{"formula": "Mo2Ta", "sg": "P63/mmc", "xc": "DFT-PBEsol", "cell volume per atom [A^3/atom]": 16.7}
{"formula": "barium carbide", "sg": "C2/m", "xc": "PET-OMAD-S (machine-learned potential)", "cell volume per atom [A^3/atom]": 22.8}
{"formula": "C14H8ClNO2", "sg": "P212121", "xc": "SCAN+rVV10", "remark": "doubtful: the cell isn't fully relaxed", "cell volume per atom [A^3/atom]": 10.1, "observed": "volume = 10.99 Å³/atom (294 K, diffraction)"}
{"formula": "InIr2Sc", "sg": "Fm-3m", "xc": "DFT-r2SCAN", "cell volume per atom [A^3/atom]": 16.6}